Computed values

full-Heusler Co2GeMn; WC; density of states within about 0.4 eV of the Fermi energy: 0.400 states/eV per atom; spin polarization near the Fermi level: 65.25 %; largest local magnetic moment (spin contribution): 2.913 μB; E_MCA (positive: easy axis, negative: easy plane): 0.000 meV atom⁻¹; MAE density (easy axis if positive): 0.000 MJ/m³; orbital part of the moment on the most strongly magnetic element: 0.028 μB; vs observed: ordered moment 3.25 μB (for Mn, XMCD)
tetragonal MnNi3Pd2Pt2 in I4mm, SL with (m, n) = (1, 1); r2SCAN; density of states within about 0.4 eV of the Fermi energy: 0.857 states/eV per atom; spin polarization near the Fermi level: -54.07 %; largest local magnetic moment (spin contribution): 3.898 μB
rhombohedral Al3CoNi2PtRu in R3m, SL with (m, n) = (1, 1); MS0; density of states within about 0.4 eV of the Fermi energy: 0.526 states/eV per atom; spin polarization near the Fermi level: -7.94 %; largest local magnetic moment (spin contribution): 1.883 μB
HgCu2SbSe2S2 in Fmm2, 1 + 1 superlattice; MN12-L (remark: doubtful: the average over energy may be far from the value at the Fermi level itself, and can even change the other way); density of states within about 0.4 eV of the Fermi energy: 0.310 states/eV per atom
rhombohedral Hf2IrNi2Sc2Zn in R3m, SL with (m, n) = (4, 4); r2SCAN; density of states within about 0.4 eV of the Fermi energy: 0.658 states/eV per atom
Zr2PtCo3Si4 in P-4m2; PBEsol; density of states within about 0.4 eV of the Fermi energy: 0.503 states/eV per atom
tetragonal CaRhSi in P4/nmm; SG4; density of states within about 0.4 eV of the Fermi energy: 0.501 states/eV per atom
orthorhombic C3W2 in Cmcm; r2SCAN; density of states within about 0.4 eV of the Fermi energy: 0.318 states/eV per atom
3R-tantalum(IV) selenide; r2SCAN+D3(BJ); density of states within about 0.4 eV of the Fermi energy: 0.626 states/eV per atom
tetragonal AlCoCuRu in P4mm; HSE06; density of states within about 0.4 eV of the Fermi energy: 0.400 states/eV per atom; spin polarization near the Fermi level: -40.19 %; largest local magnetic moment (spin contribution): 1.864 μB
tetragonal ditantalum silicide in I4/mcm; r2SCAN; density of states within about 0.4 eV of the Fermi energy: 0.538 states/eV per atom
trigonal HfP2Rh2 in P-3m1; TPSS; density of states within about 0.4 eV of the Fermi energy: 0.511 states/eV per atom
orthorhombic B2CNiPtY in Cmmm, SL with (m, n) = (2, 2); r2SCAN; density of states within about 0.4 eV of the Fermi energy: 0.364 states/eV per atom
ZrTiPd4 in Cmmm; r2SCAN; density of states within about 0.4 eV of the Fermi energy: 0.576 states/eV per atom
monoclinic Ca2Co3NiSr2 in Pm, SL with (m, n) = (2, 2); r2SCAN; density of states within about 0.4 eV of the Fermi energy: 0.661 states/eV per atom; spin polarization near the Fermi level: -41.72 %; largest local magnetic moment (spin contribution): 1.617 μB
monoclinic BiNiSbSn in Pm, SL with (m, n) = (1, 1); HSE06; density of states within about 0.4 eV of the Fermi energy: 0.390 states/eV per atom